ZrSnPtSe6 (Cm) / r²SCAN+rVV10 / theoretical band gap: 0.9 eV
tetragonal CoPtCu2 (P4mm, tetragonal) / HSE06 / theoretical band gap: 0.0 eV
CaRhPtGa2 (P4/nmm), (100) surface, 8.5 Å film / PBEsol / theoretical band gap: 0.0 eV
rhombohedral CaMgSbI (R-3m, rhombohedral) / HSE06+D3 / theoretical band gap: 2.1 eV
hexagonal Hf6MnAs2 (P-62m, hexagonal) / PBEsol / theoretical band gap: 0.0 eV
RuCo5Al6 (Cmmm), (010) surface, 6.0 Å film / HSE06 / theoretical band gap: 0.0 eV
BaMg5Au2 (Immm), (100) surface, 10.8 Å film / MVS / theoretical band gap: 0.0 eV
orthorhombic AuAg4Al (100) surface (Cmmm, orthorhombic), film thickness 7.8 Å / HSE06 / theoretical band gap: 0.0 eV
BaIn3Bi2 (C2/m), (110) surface, 10.6 Å film / HSE12s / theoretical band gap: 0.0 eV
tetragonal SrIr4In6 (001) surface (I-42m, tetragonal), film thickness 5.0 Å / r2SCAN / theoretical band gap: 0.0 eV
tetragonal SrCa2Au3 (101) surface (P4/mmm, tetragonal), film thickness 10.3 Å / HSE06 / theoretical band gap: 0.0 eV
orthorhombic KTlSe3 (Cmc2_1, orthorhombic) / HISS+SOC / theoretical band gap: 1.3 eV
Zr6RuTe2 (P-62m) / PBEsol / theoretical band gap: 0.0 eV
alpha′-Ag3In (111) surface (Pm-3m, cubic), film thickness 7.2 Å / PBEsol / theoretical band gap: 0.0 eV
Rh2Ge, thin film exposing the (100) face, t ≈ 11 Å, outermost Rh atoms replaced with Ir / HSE06 / theoretical band gap: 0.0 eV
tetragonal TiNi3Al4 (100) surface (I4/mmm, tetragonal), film thickness 5.8 Å / r2SCAN / theoretical band gap: 0.0 eV
HfPt3S8 (C2/m), sheet, 1 layer / HISS / theoretical band gap: 2.4 eV
PtSe2 (R-3m), sheet, 5 layers / HSE06 / theoretical band gap: 0.7 eV; vs experiment: PtSe2 (1T, P-3m1): optical gap 0.83 eV (few layers, 2 layers, 4.5 K, spectroscopic ellipsometry)
Pt2Ni3Al5 (P4/mmm), (101) surface, 11.6 Å film / HSE06 / theoretical band gap: 0.0 eV
rhombohedral BaSrSbI (11-20) surface (R3m, rhombohedral), film thickness 9.8 Å / HSE06 / theoretical band gap: 1.7 eV
tetragonal Ta3Nb4Rh (P4/mmm, tetragonal) / r²SCAN+SOC / theoretical band gap: 0.0 eV
SrGeF6 (R-3m), (11-20) surface, 3.6 Å film / PBEsol / theoretical band gap: 6.0 eV
monoclinic Fe2Pd6Ag (100) surface (C2/m, monoclinic), film thickness 8.1 Å / HSE06 / theoretical band gap: 0.0 eV
monoclinic Mg2SeBr2 (C2/m, monoclinic) / SCAN / theoretical band gap: 3.6 eV